DFT results

Task: estimate the Boltzmann equation in r2SCAN result for tetragonal AlCuS4Zn2 (space group I-42m).
Answer: off-diagonal fraction κ_OD/κ_L at room temperature (BTE, r2SCAN) 1.31 %, lattice thermal conductivity anisotropy κ_max/κ_min at room temperature (r2SCAN) 1.01, κ_lat along the lowest-conductivity axis (T = 300 K, r²SCAN) 12.13 W m-1 K-1, mean phonon Γ/ω (r2SCAN, 300 K) 2.4 % and lattice thermal conductivity (κ_xx + κ_yy + κ_zz)/3 at room temperature (r2SCAN, BTE) 12.18 W m-1 K-1

Task: estimate the Boltzmann equation in r2SCAN result for cubic Hf3Ni3Sb4 (space group I-43d).
Answer: off-diagonal fraction κ_OD/κ_L at room temperature (BTE, r2SCAN) 7.71 %, max/min LTC anisotropy at room temperature (DFT-r2SCAN + BTE) 1.00, lowest directional κ_L at room temperature (r2SCAN, phonon BTE) 2.72 W m-1 K-1, r2SCAN BTE mode-averaged phonon linewidth normalized by frequency at room temperature 1.10 % and isotropic average of the lattice thermal conductivity at room temperature at the r2SCAN level 2.72 W m-1 K-1
Measurements on it find a thermal conductivity of 2.7 W/(m K) (polycrystal, 295 K, measured total thermal conductivity).

Task: estimate the Boltzmann equation in r2SCAN+rVV10 result for monoclinic K2Se3Te (space group P21/c).
Answer: off-diagonal fraction κ_OD/κ_L at room temperature (BTE, r2SCAN) 25.06 %, max/min LTC anisotropy at room temperature (DFT-r2SCAN + BTE) 2.29, lowest directional κ_L at room temperature (r2SCAN, phonon BTE) 0.36 W m-1 K-1, r2SCAN BTE mode-averaged phonon linewidth normalized by frequency at room temperature 4.53 % and lattice thermal conductivity (κ_xx + κ_yy + κ_zz)/3 at room temperature (r2SCAN, BTE) 0.58 W m-1 K-1

Q: What does Boltzmann equation in r2SCAN give for orthorhombic ZrO2 (zirconium oxide) (space group Pca21)?
A: The off-diagonal fraction κ_OD/κ_L at room temperature (BTE, r2SCAN) is 5.63 %, the max/min LTC anisotropy at room temperature (DFT-r2SCAN + BTE) is 1.25, the lowest directional κ_L at room temperature (r2SCAN, phonon BTE) is 7.78 W m-1 K-1, the r2SCAN BTE mode-averaged phonon linewidth normalized by frequency at room temperature is 1.87 %, the lattice thermal conductivity (κ_xx + κ_yy + κ_zz)/3 at room temperature (r2SCAN, BTE) is 8.57 W m-1 K-1 and the r2SCAN orientationally averaged lattice thermal conductivity κ_lat for 20 nm grains at room temperature is 4.09 W m-1 K-1.
As measured, ZrO2 (phase not stated) has a thermal conductivity of 2.09 W/(m K) (ceramic, 293 K, 3-10% porosity).

Q: What does Boltzmann equation in r2SCAN give for Hf3TiO8 (space group P-1)?
A: The off-diagonal fraction κ_OD/κ_L at room temperature (BTE, r2SCAN) is 14.07 %, the max/min LTC anisotropy at room temperature (DFT-r2SCAN + BTE) is 1.21, the lowest directional κ_L at room temperature (r2SCAN, phonon BTE) is 4.16 W m-1 K-1, the r2SCAN BTE mode-averaged phonon linewidth normalized by frequency at room temperature is 2.28 %, the lattice thermal conductivity (κ_xx + κ_yy + κ_zz)/3 at room temperature (r2SCAN, BTE) is 4.55 W m-1 K-1 and the r2SCAN orientationally averaged lattice thermal conductivity κ_lat for 20 nm grains at room temperature is 2.6 W m-1 K-1.

Task: estimate the Boltzmann equation in r2SCAN result for Tl2SnO3 (space group Pnma).
Answer: off-diagonal fraction κ_OD/κ_L at room temperature (BTE, r2SCAN) 15.30 %, max/min LTC anisotropy at room temperature (DFT-r2SCAN + BTE) 7.08, lowest directional κ_L at room temperature (r2SCAN, phonon BTE) 0.45 W m-1 K-1, mean phonon Γ/ω (r2SCAN, 300 K) 5.3 % and isotropic average of the lattice thermal conductivity at room temperature at the r2SCAN level 1.47 W m-1 K-1

Q: What does Boltzmann equation in r2SCAN give for monoclinic Ag2Ga2Se3Te (space group C2)?
A: The off-diagonal fraction κ_OD/κ_L at room temperature (BTE, r2SCAN) is 14.07 %, the max/min LTC anisotropy at room temperature (DFT-r2SCAN + BTE) is 1.18, the lowest directional κ_L at room temperature (r2SCAN, phonon BTE) is 0.74 W m-1 K-1, the r2SCAN BTE mode-averaged phonon linewidth normalized by frequency at room temperature is 4.93 % and the lattice thermal conductivity (κ_xx + κ_yy + κ_zz)/3 at room temperature (r2SCAN, BTE) is 0.79 W m-1 K-1.

Task: estimate the Boltzmann equation in r2SCAN result for monoclinic GeO5SrZr (space group C2/c).
Answer: off-diagonal fraction κ_OD/κ_L at room temperature (BTE, r2SCAN) 21.86 %, max/min LTC anisotropy at room temperature (DFT-r2SCAN + BTE) 1.59, lowest directional κ_L at room temperature (r2SCAN, phonon BTE) 1.94 W m-1 K-1, mean phonon Γ/ω (r2SCAN, 300 K) 4.3 % and lattice thermal conductivity (κ_xx + κ_yy + κ_zz)/3 at room temperature (r2SCAN, BTE) 2.37 W m-1 K-1

Q: What does Boltzmann equation in r2SCAN give for In2Ti2O7 (space group C2/m)?
A: The off-diagonal fraction κ_OD/κ_L at room temperature (BTE, r2SCAN) is 6.47 %, the max/min LTC anisotropy at room temperature (DFT-r2SCAN + BTE) is 1.12, the κ_lat along the lowest-conductivity axis (T = 300 K, r²SCAN) is 5.81 W m-1 K-1, the r2SCAN BTE mode-averaged phonon linewidth normalized by frequency at room temperature is 3.15 % and the lattice thermal conductivity (κ_xx + κ_yy + κ_zz)/3 at room temperature (r2SCAN, BTE) is 6.13 W m-1 K-1.

Q: What does Boltzmann equation in r2SCAN give for trigonal AsNaO6Te (space group P-31c)?
A: The off-diagonal fraction κ_OD/κ_L at room temperature (BTE, r2SCAN) is 1.94 %, the max/min LTC anisotropy at room temperature (DFT-r2SCAN + BTE) is 12.46, the lowest directional κ_L at room temperature (r2SCAN, phonon BTE) is 1.52 W m-1 K-1, the mean phonon Γ/ω (r2SCAN, 300 K) is 1.4 % and the isotropic average of the lattice thermal conductivity at room temperature at the r2SCAN level is 13.1 W m-1 K-1.

Q: What does Boltzmann equation in r2SCAN+rVV10 give for CdAlBiTe (space group R3m)?
A: The off-diagonal fraction κ_OD/κ_L at room temperature (BTE, r2SCAN) is 0.64 %, the max/min LTC anisotropy at room temperature (DFT-r2SCAN + BTE) is 1.13, the lowest directional κ_L at room temperature (r2SCAN, phonon BTE) is 5.76 W m-1 K-1, the r2SCAN BTE mode-averaged phonon linewidth normalized by frequency at room temperature is 1.13 % and the direction-averaged lattice thermal conductivity κ_L at room temperature from dispersion-corrected r2SCAN is 6.3 W m-1 K-1.

Q: What does Boltzmann equation in r2SCAN give for BaLaCuSe3 (space group Pnma)?
A: The off-diagonal fraction κ_OD/κ_L at room temperature (BTE, r2SCAN) is 14.05 %, the max/min LTC anisotropy at room temperature (DFT-r2SCAN + BTE) is 2.08, the lowest directional κ_L at room temperature (r2SCAN, phonon BTE) is 0.86 W m-1 K-1, the r2SCAN BTE mode-averaged phonon linewidth normalized by frequency at room temperature is 5.33 % and the isotropic average of the lattice thermal conductivity at room temperature at the r2SCAN level is 1.23 W m-1 K-1.

Q: What does Boltzmann equation in r2SCAN+rVV10 give for ZnInAsTe (space group R3m)?
A: The off-diagonal fraction κ_OD/κ_L at room temperature (BTE, r2SCAN) is 0.55 %, the max/min LTC anisotropy at room temperature (DFT-r2SCAN + BTE) is 1.25, the lowest directional κ_L at room temperature (r2SCAN, phonon BTE) is 10.55 W m-1 K-1, the r2SCAN BTE mode-averaged phonon linewidth normalized by frequency at room temperature is 1.58 % and the lattice thermal conductivity (κ_xx + κ_yy + κ_zz)/3 at room temperature (r2SCAN, BTE) is 12.34 W m-1 K-1.

Q: What does Boltzmann equation in r2SCAN give for orthorhombic BeIn2O4 (space group Pnma)?
A: The off-diagonal fraction κ_OD/κ_L at room temperature (BTE, r2SCAN) is 3.11 %, the max/min LTC anisotropy at room temperature (DFT-r2SCAN + BTE) is 1.52, the lowest directional κ_L at room temperature (r2SCAN, phonon BTE) is 10.43 W m-1 K-1, the r2SCAN BTE mode-averaged phonon linewidth normalized by frequency at room temperature is 1.64 % and the lattice thermal conductivity (κ_xx + κ_yy + κ_zz)/3 at room temperature (r2SCAN, BTE) is 12.73 W m-1 K-1.

Task: estimate the Boltzmann equation in r2SCAN result for tetragonal BeCu2SiTe4 (space group I-42m).
Answer: off-diagonal fraction κ_OD/κ_L at room temperature (BTE, r2SCAN) 0.63 %, max/min LTC anisotropy at room temperature (DFT-r2SCAN + BTE) 1.29, κ_lat along the lowest-conductivity axis (T = 300 K, r²SCAN) 11.2 W m-1 K-1, r2SCAN BTE mode-averaged phonon linewidth normalized by frequency at room temperature 0.90 % and lattice thermal conductivity (κ_xx + κ_yy + κ_zz)/3 at room temperature (r2SCAN, BTE) 13.35 W m-1 K-1

Q: What does Boltzmann equation in r2SCAN+rVV10 give for CsSmMnSe3 (space group Cmcm)?
A: The off-diagonal fraction κ_OD/κ_L at room temperature (BTE, r2SCAN) is 5.22 % and the r2SCAN BTE mode-averaged phonon linewidth normalized by frequency at room temperature is 1.92 %.